Calculated properties

Compound  Space group  Case  Functional  Theoretical bandgap [eV]  observed
cubic InNi4Y  F-43m  -  HSE12  0.0  -
rhombohedral ordered In0.25Al0.75N  R3m  -  HSE  2.5  -
tetragonal C2CsCu  P4/mmm  on the lattice of RbCuC2  LDA+SOC  1.0  -
monoclinic CsHg2RbS4Tl2  P2  -  N12  2.0  -
rock-salt SSc  -  -2.25% uniaxial strain along [001]  HSE  0.0  unstrained SSc (Fm-3m): band gap 0 eV (metallic, no gap)
Ba3MgO  Pm-3m  +2% biaxial strain in the (001) plane  SOGGA  0.0  -
Ta2Nb2AsN3  Pmm2  -  HSEsol  0.4  -
CdGeN2  I-42d  -  HSE  2.0  -